Calculated properties

Ti2Ni (space group I4/mcm) by MEAM (force field) -> volume 15.1 Å³ per atom [lab value: Ti2Ni (Fd-3m): volume 14.94 Å³/atom (diffraction)]
Al3 Co3 Ga1 (space group R-3m) by r²SCAN -> density of states within about 0.4 eV of the Fermi level 0.399 states/eV per atom, spin polarisation near the Fermi level 25.51 %, largest spin moment on one atom 0.390 μB